At the hybrid DFT (HSE06) level, Ge2O6V (P42/mnm, tetragonal) (temperature: 300) (remark: without scattering by spins) shows a largest eigenvalue of the κl tensor at 300 K (HSE06 + BTE) of 31.73 W/(m K), an isotopically pure mean κL at 300 K (HSE06, BTE) of 26.01 W/(m K), a lattice contribution to the a-axis thermal conductivity at 300 K (HSE06 + BTE) of 21.96 W/(m K), a bb component of the lattice thermal conductivity tensor at 300 K (BTE with HSE06 force constants) of 21.96 W/(m K) and a BTE-predicted c-direction phonon thermal conductivity κph at 300 K in HSE06 of 31.73 W/(m K).
According to hybrid DFT (HSE06), ordered LuI0.5Br2.5 (F222, orthorhombic) (temperature: 300) has a largest eigenvalue of the κl tensor at 300 K (HSE06 + BTE) of 0.57 W/(m K), an isotopically pure mean κL at 300 K (HSE06, BTE) of 0.56 W/(m K), a proportion of heat-carrying phonon scattering due to 4-phonon interactions at 300 K (Peierls-Boltzmann equation, HSE06 hybrid functional) of 24.6 %, a HSE06 BTE mean free path Λ50 at 50% thermal conductivity accumulation at 300 K of 28.2 nm, a lattice contribution to the a-axis thermal conductivity at 300 K (HSE06 + BTE) of 0.55 W/(m K) and a bb component of the lattice thermal conductivity tensor at 300 K (BTE with HSE06 force constants) of 0.57 W/(m K).
At the hybrid DFT (HSE06) level, ordered Ba0.25Sr0.75TiO3 (I4mm, tetragonal) shows a largest eigenvalue of the κl tensor at 300 K (HSE06 + BTE) of 4.81 W/(m K).
At the hybrid DFT (HSE06) level, LaNdO4 (Cm, monoclinic) (temperature: 300) shows a largest eigenvalue of the κl tensor at 300 K (HSE06 + BTE) of 9.47 W/(m K), an isotopically pure mean κL at 300 K (HSE06, BTE) of 8.48 W/(m K), a proportion of heat-carrying phonon scattering due to 4-phonon interactions at 300 K (Peierls-Boltzmann equation, HSE06 hybrid functional) of 4.8 %, a HSE06 BTE mean free path Λ50 at 50% thermal conductivity accumulation at 300 K of 32.4 nm, a lattice contribution to the a-axis thermal conductivity at 300 K (HSE06 + BTE) of 9.15 W/(m K) and a bb component of the lattice thermal conductivity tensor at 300 K (BTE with HSE06 force constants) of 9.35 W/(m K).
According to HSE06+D3, As2HfS2Si2 (P-3m1, trigonal) (temperature: 300) has a largest eigenvalue of the κl tensor at 300 K (HSE06 + BTE) of 37.66 W/(m K), an isotopically pure mean κL at 300 K (HSE06, BTE) of 26.25 W/(m K), a proportion of heat-carrying phonon scattering due to 4-phonon interactions at 300 K (Peierls-Boltzmann equation, HSE06 hybrid functional) of 9.4 %, a HSE06 BTE mean free path Λ50 at 50% thermal conductivity accumulation at 300 K of 110.2 nm, a lattice contribution to the a-axis thermal conductivity at 300 K (HSE06 + BTE) of 37.66 W/(m K) and a bb component of the lattice thermal conductivity tensor at 300 K (BTE with HSE06 force constants) of 37.66 W/(m K).
At the hybrid DFT (HSE06) level, C2N4Si5 (P31m, trigonal) (temperature: 300, grain: 20) shows a largest eigenvalue of the κl tensor at 300 K (HSE06 + BTE) of 228.08 W/(m K), an isotopically pure mean κL at 300 K (HSE06, BTE) of 234.22 W/(m K), a proportion of heat-carrying phonon scattering due to 4-phonon interactions at 300 K (Peierls-Boltzmann equation, HSE06 hybrid functional) of 1.5 %, a HSE06 BTE mean free path Λ50 at 50% thermal conductivity accumulation at 300 K of 852.0 nm, a lattice contribution to the a-axis thermal conductivity at 300 K (HSE06 + BTE) of 222.54 W/(m K) and a bb component of the lattice thermal conductivity tensor at 300 K (BTE with HSE06 force constants) of 222.54 W/(m K).
According to hybrid DFT (HSE06), AlVO4 (P-1) has a largest eigenvalue of the κl tensor at 300 K (HSE06 + BTE) of 9.70 W/(m K).
According to hybrid DFT (HSE06), Ba2GeO4 (P21/c) (temperature: 300) has a largest eigenvalue of the κl tensor at 300 K (HSE06 + BTE) of 1.28 W/(m K), an isotopically pure mean κL at 300 K (HSE06, BTE) of 1.03 W/(m K), a proportion of heat-carrying phonon scattering due to 4-phonon interactions at 300 K (Peierls-Boltzmann equation, HSE06 hybrid functional) of 16.1 %, a HSE06 BTE mean free path Λ50 at 50% thermal conductivity accumulation at 300 K of 9.0 nm, a lattice contribution to the a-axis thermal conductivity at 300 K (HSE06 + BTE) of 0.94 W/(m K) and a bb component of the lattice thermal conductivity tensor at 300 K (BTE with HSE06 force constants) of 1.28 W/(m K).
According to hybrid DFT (HSE06), scheelite-type LuVO4 (I41/a) (temperature: 300) has a largest eigenvalue of the κl tensor at 300 K (HSE06 + BTE) of 6.04 W/(m K), an isotopically pure mean κL at 300 K (HSE06, BTE) of 5.55 W/(m K), a proportion of heat-carrying phonon scattering due to 4-phonon interactions at 300 K (Peierls-Boltzmann equation, HSE06 hybrid functional) of 3.7 %, a HSE06 BTE mean free path Λ50 at 50% thermal conductivity accumulation at 300 K of 27.8 nm, a lattice contribution to the a-axis thermal conductivity at 300 K (HSE06 + BTE) of 6.04 W/(m K) and a bb component of the lattice thermal conductivity tensor at 300 K (BTE with HSE06 force constants) of 6.04 W/(m K). In the lab, LuVO4 (zircon type, I41/amd) shows a thermal conductivity of 7.96 W/(m K) (along a).
At the hybrid DFT (HSE06) level, As2BaBe8P4 (Immm, orthorhombic) (temperature: 300) shows a largest eigenvalue of the κl tensor at 300 K (HSE06 + BTE) of 10.87 W/(m K), an isotopically pure mean κL at 300 K (HSE06, BTE) of 7.88 W/(m K), a proportion of heat-carrying phonon scattering due to 4-phonon interactions at 300 K (Peierls-Boltzmann equation, HSE06 hybrid functional) of 8.8 %, a HSE06 BTE mean free path Λ50 at 50% thermal conductivity accumulation at 300 K of 13.0 nm, a lattice contribution to the a-axis thermal conductivity at 300 K (HSE06 + BTE) of 10.87 W/(m K) and a bb component of the lattice thermal conductivity tensor at 300 K (BTE with HSE06 force constants) of 10.54 W/(m K).
According to hybrid DFT (HSE06), β-O7Si2Y2 (temperature: 300) has a largest eigenvalue of the κl tensor at 300 K (HSE06 + BTE) of 11.48 W/(m K), an isotopically pure mean κL at 300 K (HSE06, BTE) of 9.51 W/(m K), a proportion of heat-carrying phonon scattering due to 4-phonon interactions at 300 K (Peierls-Boltzmann equation, HSE06 hybrid functional) of 12.8 %, a HSE06 BTE mean free path Λ50 at 50% thermal conductivity accumulation at 300 K of 51.3 nm, a lattice contribution to the a-axis thermal conductivity at 300 K (HSE06 + BTE) of 11.48 W/(m K) and a bb component of the lattice thermal conductivity tensor at 300 K (BTE with HSE06 force constants) of 7.40 W/(m K). As measured, it has a thermal conductivity of 5.4 W/(m K) (295 K).
According to hybrid DFT (HSE06), GaO3Sc (C2/m, monoclinic) (temperature: 300) has a largest eigenvalue of the κl tensor at 300 K (HSE06 + BTE) of 33.66 W/(m K), an isotopically pure mean κL at 300 K (HSE06, BTE) of 23.10 W/(m K), a proportion of heat-carrying phonon scattering due to 4-phonon interactions at 300 K (Peierls-Boltzmann equation, HSE06 hybrid functional) of 3.6 %, a HSE06 BTE mean free path Λ50 at 50% thermal conductivity accumulation at 300 K of 73.5 nm, a lattice contribution to the a-axis thermal conductivity at 300 K (HSE06 + BTE) of 15.79 W/(m K) and a bb component of the lattice thermal conductivity tensor at 300 K (BTE with HSE06 force constants) of 33.66 W/(m K).
According to hybrid DFT (HSE06), ordered ZnHf0.5Ti0.5N2 (Pc, monoclinic) (temperature: 300) has a largest eigenvalue of the κl tensor at 300 K (HSE06 + BTE) of 20.61 W/(m K), an isotopically pure mean κL at 300 K (HSE06, BTE) of 20.27 W/(m K), a proportion of heat-carrying phonon scattering due to 4-phonon interactions at 300 K (Peierls-Boltzmann equation, HSE06 hybrid functional) of 4.2 %, a HSE06 BTE mean free path Λ50 at 50% thermal conductivity accumulation at 300 K of 191.8 nm, a lattice contribution to the a-axis thermal conductivity at 300 K (HSE06 + BTE) of 20.36 W/(m K) and a bb component of the lattice thermal conductivity tensor at 300 K (BTE with HSE06 force constants) of 19.81 W/(m K).
According to hybrid DFT (HSE06), MgO (Fm-3m) (temperature: 300) has a largest eigenvalue of the κl tensor at 300 K (HSE06 + BTE) of 54.30 W/(m K), an isotopically pure mean κL at 300 K (HSE06, BTE) of 60.98 W/(m K), a proportion of heat-carrying phonon scattering due to 4-phonon interactions at 300 K (Peierls-Boltzmann equation, HSE06 hybrid functional) of 10.5 %, a HSE06 BTE mean free path Λ50 at 50% thermal conductivity accumulation at 300 K of 43.5 nm, a lattice contribution to the a-axis thermal conductivity at 300 K (HSE06 + BTE) of 54.30 W/(m K) and a bb component of the lattice thermal conductivity tensor at 300 K (BTE with HSE06 force constants) of 54.30 W/(m K). As measured, it has a thermal conductivity of 37.7 W/(m K) (298 K).
According to hybrid DFT (HSE06), Ga2GeN4Zn (Cmc21, orthorhombic) (temperature: 300) has a largest eigenvalue of the κl tensor at 300 K (HSE06 + BTE) of 104.15 W/(m K), an isotopically pure mean κL at 300 K (HSE06, BTE) of 104.86 W/(m K), a proportion of heat-carrying phonon scattering due to 4-phonon interactions at 300 K (Peierls-Boltzmann equation, HSE06 hybrid functional) of 3.1 %, a HSE06 BTE mean free path Λ50 at 50% thermal conductivity accumulation at 300 K of 552.1 nm, a lattice contribution to the a-axis thermal conductivity at 300 K (HSE06 + BTE) of 92.76 W/(m K) and a bb component of the lattice thermal conductivity tensor at 300 K (BTE with HSE06 force constants) of 87.08 W/(m K).